[DFT (PBEsol)] S2Se2Sn5Te in #160, 0.5 GPa: volume = 26 Å³ per atom
[DFT (r2SCAN)] Mo4CrMn3 in P4/mmm, +1% biaxial strain in the (001) plane (remark: doubtful): volume = 14 Å³ per atom
[DFT (PBEsol)] Cu3SbTe4 in #121, (001) biaxial strain, ε = +3%: volume = 28 Å³ per atom
[DFT (r2SCAN)] AuCu3-type Ga3Lu: volume = 18 Å³ per atom [expt.: volume = 18.11 Å³/atom (diffraction)]
[hybrid DFT (HSE06)] CsCl-type RuV, -1.2% axial strain in the [111] direction: volume = 13 Å³ per atom [expt.: unstrained RuV (Pm-3m): volume = 13.37 Å³/atom (diffraction)]
[PET-OMat-S+D3(BJ) (machine-learned potential)] C4H10Se in #1: volume = 9 Å³ per atom
[r²SCAN+SOC] AgPt6Sc in #123: volume = 16 Å³ per atom
[MACE-MPA-0 (machine-learned potential)] CNSi2Ti4 in #164: volume = 13 Å³ per atom